C2H13B11KNO (C2/m): theory against experiment

Volume
- calculated, r2SCAN+rVV10: 9.49 Å³/atom
- experiment: 9.93 Å³/atom (173 K, diffraction)